crystal, symmetry, method, N(E) within ~0.4 eV of EF [states/eV per atom], spin polarization P close to the Fermi level [%], maximum site-projected spin moment [μB], lab value
spinel FeCr2S4, "Fd-3m, No. 227", DFT-r2SCAN, 0.374, 98.77, 3.327, "ordered moment = 4.2 μB (powder, for Fe, neutron diffraction)"